First-principles data

Formula; Symmetry; Case; Method; Remark; Result; lab value
Hf3ZrO8; P-4m2; +1% biaxial strain in the (110) plane; DFT-PBEsol; -; conduction-band effective mass 1.02 m₀; -
NbBiFeLiO6; Pm, monoclinic; at the lattice parameters of LiScBiNbO6; WC; -; magnetic moment per atom 0.5 Bohr magnetons per atom; -
Ga3Al3NAs5; Pmm2; -; DFT-PBE; -; hole conductivity effective mass (directional harmonic mean) 0.142 m₀; -
GeO2; C2/c, monoclinic; biaxially strained by +0.8% in the (001) plane; DFT-PBE; -; cell volume per atom 17 A^3/atom; unstrained GeO2 (P42/mnm): volume 9.20 Å³/atom (diffraction)
Al2AsSb; R3m; +1.5% biaxial strain in the (0001) plane; PBE+D3; without LO-TO splitting; top zone-centre optical mode 351 1/cm; -
MoCaBa2O6; I4/m, tetragonal; -; DFT-PBE; -; "softest optical mode frequency at q = 0 (negative if unstable) 28.03 1/cm; relative permittivity εr (electronic contribution, averaged over directions) 4.788; isotropically averaged refractive index n(λ → ∞) 2.188; extraordinary minus ordinary refractive index 0.014"; -
Nb2TiN3; P2/m; on the lattice of Hf2TiN3; DFT-PBE; -; electronic DOS in a window of about ±0.4 eV centered on the Fermi energy 0.526 states/eV per atom; -
PdNiGe; P3m1; -1.6% biaxial strain in the (0001) plane; DFT-PBE; -; "cell parameter a 4.002 Å; c lattice constant 6.197 Å; mass density 9.183 g/cc; mean distance to the closest neighbouring atom 2.411 Å; distance from palladium to the closest atom in its first coordination shell 2.445 Å; maximum first-shell bond length around palladium 3.325 Å"; unstrained PdNiGe (PbFCl type, P4/nmm): density 9.74 g/cm³ (X-ray density, X-ray diffraction)
ordered Hf0.5Zr0.5Cl4; P2, monoclinic; biaxially strained by +0.5% in the (001) plane; PBE0@PBE; -; calculated direct band gap 6.014 eV; -
Ti5HfN6; P2/m, monoclinic; -; DFT-PBEsol; -; heat of formation -1.9 eV per atom; -
Zn6S5Se; P3m1, trigonal; -; Stillinger-Weber (force field); -; cell volume per atom 20 A^3/atom; -
CdZnH2F2; Cmmm; -; DFT-PBE; -; calculated Eg 0.9 eV; -
VWHfC3; P3m1, trigonal; -; r²SCAN+SOC; -; electronic DOS in a window of about ±0.4 eV centered on the Fermi energy 0.428 states/eV per atom; -
NiFe3B2; Fmm2, orthorhombic; biaxially strained by -1% in the (001) plane; DFT-PBEsol; -; magnetic moment per atom 0.9 Bohr magnetons per atom; -
CuAlTi2O6; R3; -; rev-vdW-DF2; doubtful; hole conductivity effective mass (directional harmonic mean) 4.305 m₀; -
hexagonal GaN; -; at a pressure of 9 GPa; DFT-PBE; -; "softest optical mode frequency at q = 0 (negative if unstable) 134.6 1/cm; relative permittivity εr (electronic contribution, averaged over directions) 5.697; isotropically averaged refractive index n(λ → ∞) 2.387; extraordinary minus ordinary refractive index 0.038"; "GaN (P63mc) at ambient pressure: refractive index 2.33; GaN (wurtzite, P63mc) at ambient pressure: electronic permittivity 5.35 (high-frequency)"